DFT results

Within r²SCAN, the Nb<sub>Al</sub> defect (next to 1 N) in rhombohedral Al6 C3 N2 [R-3m, No. 166] (substitution level 1/24) is found to have a ΔE<sub>sub</sub> of 2.05 eV. As measured, PuSb (Fm-3m) has a volume of 30.39 Å³/atom (diffraction). rock-salt plutonium monoantimonide was studied in r²SCAN, where its mean atomic volume equals 31.7 A^3/atom. Within r²SCAN, tetragonal Al4 Ga1 Ir5 [P4/mmm, No. 123] is found to have a mean density of states in a window of roughly ±0.4 eV centred on E<sub>F</sub> of 0.356 states/eV per atom. An atomically thin sheet of triclinic silver(II) hexafluoroantimonate [P-1, No. 2] (layer count 2) was studied in r2SCAN+D4, where its workfunction equals 9.88 eV. The Y<sub>Zn</sub><sup>0</sup> defect in triclinic Ir1 Y8 Zn2 [P-1, No. 2] (pure-element reservoirs, 33-atom supercell) was studied in GGA-PBEsol, where its formation energy equals 1.60 eV. Within HSE, the Pt<sub>Nb</sub><sup>0</sup> defect in rhombohedral Al1 Mo3 Nb3 Pt1 [R3, No. 146] (pure-element reservoirs, 32-atom supercell) (remark: doubtful: it includes the strain energy of another functional's geometry) is found to have a formation energy of -0.53 eV. Within GGA-PBEsol, the V<sub>C</sub><sup>0</sup> defect (next to 6 Ti) in trigonal C2 S2 Ti3 Zr1 [P3m1, No. 156] (pure-element reservoirs, 32-atom supercell) is found to have a formation energy of 2.82 eV. Within r²SCAN, a neutral La interstitial in La2PoH4 [R-3m] (49-atom cell) is found to have a largest displacement of a host atom of 0.862 angstrom.